Q: What does DFT (r2SCAN) give for an Ag-for-Sr substitution (AgSr) in Ba2SrTeO6 in R-3 (1 in every 4 substituted)?
A: The cell spin magnetic moment is 1 μB and the highest spin magnetic moment among all atomic sites is 0.372 μB.

Q: What does DFT (r2SCAN) give for a neutral Mg-on-Hf antisite defect (MgHf) in magnesium hafnate (MgHfO3) in R-3 (supercell of 70 atoms)?
A: The mean outward relaxation of the nearest neighbours around the defect is 0.009 angstrom and the greatest distance moved by any host atom is 0.098 angstrom.

Q: What does DFT (PBEsol) give for the (001) surface plane of intermetallic Sc6FeZn5 in Immm (6.9 Å thick film)?
A: The density of states within about 0.2 eV of the Fermi energy is 0.868 states/eV per atom.

Task: estimate the DFT (r2SCAN) result for the (110) surface of Mg5La4Y in P4/mmm (11.0 Å film).
Answer: workfunction 3.15 eV

Q: What does DFT (PBEsol) give for an As-for-Ge substitution (AsGe) (site 1 of 3) in lanthanum nickel rhodium germanide La2Ni3RhGe4 in C222 (1 in every 12 substituted)?
A: The density of states within about 0.4 eV of the Fermi energy is 0.623 states/eV per atom.

Q: What does MACE-MPA-0+D3(BJ) (machine-learned potential) give for KCaSbI6 in P312?
A: The lowest zone-center optical phonon frequency (negative if imaginary) is 15.72 1/cm.

Q: What does DFT (PBEsol) give for intermetallic ScPd14Zn in P4/mmm?
A: The elastic stiffness coefficient c33 is 233.2 GPa, the elastic stiffness coefficient c44 is 86.49 GPa and the Poisson's ratio νH in the Hill approximation is 0.359.

Task: estimate the EAM (force field) result for the (10-10) surface plane of intermetallic Ta2NiAl3 in P63/mmc (13.2 Å thick film).
Answer: γ_surf 1.42 J/m²

Task: estimate the DFT (PBEsol) result for Zr3Nb2N5 in C2/m.
Answer: elastic-constant Debye temperature TD 666.7 K

Q: What does rev-vdW-DF2 give for a Sn-for-Al substitution (SnAl) (13-fold site) in intermetallic IrAl2 in P31m (1 in every 36 substituted) (remark: doubtful: it includes the strain energy of another functional's geometry)?
A: The substitution energy is 1.90 eV.

Task: estimate the DFT (PBEsol) result for intermetallic CoAu8 in I4/mmm (remark: not the ground state).
Answer: volume per atom 16.4 A^3/atom

Task: estimate the PBEsol+U result for the (11-20) surface plane of indium nickel oxide InNiO3 in R3c (5.2 Å thick film).
Answer: magnetic moment per atom 0.20 μB/atom

Task: estimate the DFT (PBEsol) result for intermetallic Co3PtCu8Al2 in Pm.
Answer: magnetic moment per atom 0.33 μB/atom

Q: What does hybrid DFT (HSE06) give for a neutral Mo monovacancy (v_Mo) in vanadium molybdenum fluoride VMoF6 in R-3 (supercell of 32 atoms)?
A: The calculated maximum bandgap in the neighbourhood of the Fermi energy is 2.032 eV, the calculated occupied-unoccupied gap is 2.032 eV, the cell spin magnetic moment is 14 μB and the highest spin magnetic moment among all atomic sites is 1.990 μB.

Task: estimate the DFT (r2SCAN) result for Br substituting for Te (site 4 of 4) in Zn2SeTe in P3m1 (1 in 12).
Answer: lattice constant a 4.172 angstrom, cell length c 27.30 angstrom, mean dopant–neighbour distance over the 4 closest atoms 2.694 angstrom and volumetric strain based on volume per atom 0.386 %

Q: What does hybrid DFT (HSE06) give for the (010) surface plane of lithium orthotantalate (Li3TaO4) in C2/m (6.1 Å thick film)?
A: The calculated bandgap energy is 6.09 eV.
Measurements on bulk Li3TaO4 (alloy, Fm-3m) find a band gap of 4.65 eV.